Calculated properties

| crystal | space group | system | theory | remark | result | expt. |
|---|---|---|---|---|---|---|
| orthorhombic SrV2O5 | No. 59 | - | HSE | - | largest spin moment on one atom 0.774 μB | - |
| tetragonal Ag2NiSnS4 | No. 82 | - | HSE | - | largest spin moment on one atom 1.408 μB | - |
| orthorhombic HMnOBr | No. 36 | - | r²SCAN | - | largest spin moment on one atom 4.539 μB | - |
| tetragonal CaMnSb2 | No. 129 | under biaxial strain of +3% in the (001) plane | LDA | - | largest spin moment on one atom 3.533 μB | - |
| rhombohedral Ca3NiMnO6 | No. 167 | under biaxial strain of -3.6% in the (11-20) plane | HSE | not the ground state | largest spin moment on one atom 2.859 μB; median energy of the optical transitions 9.736 eV | unstrained Ca3NiMnO6 (R-3c): ordered moment = 2.2 μB (for Mn, neutron powder diffraction) |
| tetragonal Pd9NiAg2 | No. 123 | - | r²SCAN | doubtful: the k-mesh, or the interpolation on it, may be too coarse | largest spin moment on one atom 1.063 μB | - |
| PbMnWO6 | P312 | spins parallel | AM05 | - | largest spin moment on one atom 2.617 μB | - |
| orthorhombic ZrCrSb | No. 62 | uniaxial ε_[010] = +1.6%, ε⊥ = 0 | r²SCAN+rVV10 | - | largest spin moment on one atom 3.444 μB; energy relative to the unstrained cell 2.793 meV/atom; uniaxial stress, positive in tension 2.804 GPa | - |
| orthorhombic LiMgFeO3 | No. 44 | - | r²SCAN-L | - | largest spin moment on one atom 3.876 μB | - |
| Mg3MnO4 | Pmmm | - | TASK | - | largest spin moment on one atom 4.478 μB | - |
| orthorhombic FeAs3O7 | No. 20 | - | HSE12 | not the ground state | largest spin moment on one atom 1.098 μB | - |
| orthorhombic Co2Pt2NiAl5 | No. 38 | -1.2% axial strain in the [010] direction | GGA-PBEsol | doubtful | largest spin moment on one atom 0.417 μB | - |
| MnIr3Al2 | P-3m1 | spins up-up-down-down | r²SCAN | - | largest spin moment on one atom 3.849 μB | - |
| monoclinic C18H19F2FeN6O3S2 | No. 9 | - | PBEsol+SOC | - | largest spin moment on one atom 0.869 μB; largest orbital moment on one atom, in size 0.113 μB | - |
| U2N2Te | P-3m1 | - | HSE03 | - | largest spin moment on one atom 1.999 μB | - |
| rhombohedral LiFeSn2O6 | No. 146 | UUD spin structure | r²SCAN | - | largest spin moment on one atom 4.097 μB; energy relative to the parallel start 0.09 meV per Fe atom | - |
| trigonal InMnVF6 | No. 149 | - | WC | - | largest spin moment on one atom 4.399 μB | - |
| KNp2Te6 | Immm | - | GGA-PBEsol | doubtful: the k-mesh, or the interpolation on it, may be too coarse | largest spin moment on one atom 3.406 μB | - |
| hexagonal CsNiF3 | No. 194 | moments aligned ferromagnetically | r²SCAN+rVV10 | - | largest spin moment on one atom 1.730 μB | CsNiF3 (P63/mmc): ordered moment = 2.26 μB (for Ni, neutron diffraction) |
| trigonal KCuMnCl6 | No. 149 | - | GGA-PBEsol | - | largest spin moment on one atom 3.116 μB | - |
| orthorhombic Co2PtSiO4 | No. 42 | - | optB88-vdW | - | largest spin moment on one atom 2.417 μB | - |
| trigonal NaCoRhF6 | No. 149 | keeping the AgCoRhF6 lattice | GGA-PBEsol | - | largest spin moment on one atom 2.613 μB; median energy of the optical transitions 6.820 eV | - |
| cubic Rb2MnCl6 | No. 225 | moments aligned in the same direction | HSE | - | largest spin moment on one atom 3.234 μB | - |
| NiTiO3 | R32 | R32 order with 75% unlike pairs | mTASK | - | largest spin moment on one atom 1.712 μB | NiTiO3 (R-3): ordered moment = 2.25 μB (powder, for Ni, neutron diffraction) |
| CoRh2Se4 | C2/m | - | HSE | - | largest spin moment on one atom 2.470 μB | - |
| tetragonal W2MnRu3 | No. 123 | - | GGA-PBEsol | not the ground state; doubtful | largest spin moment on one atom 0.639 μB | - |
| cubic Rb2UBr6 | No. 225 | - | HSE | - | largest spin moment on one atom 1.957 μB | - |
| Na2MoOCl5 | I4mm | - | HSE | - | largest spin moment on one atom 0.920 μB | - |
| rhombohedral Co2CrGaO6 | No. 146 | under biaxial strain of +0.8% in the (0001) plane | vdW-DF-C09 | - | largest spin moment on one atom 2.457 μB | - |
| rhombohedral AcCuF6 | No. 166 | - | HSE | not the ground state | largest spin moment on one atom 1.223 μB | - |
| orthorhombic Na2FeSnS4 | No. 42 | keeping the Ag2FeSnS4 lattice | HSE | - | largest spin moment on one atom 3.398 μB | - |
| trigonal Cs2LiCrBr6 | No. 164 | moments aligned in the same direction | LDA+U | - | largest spin moment on one atom 2.984 μB | - |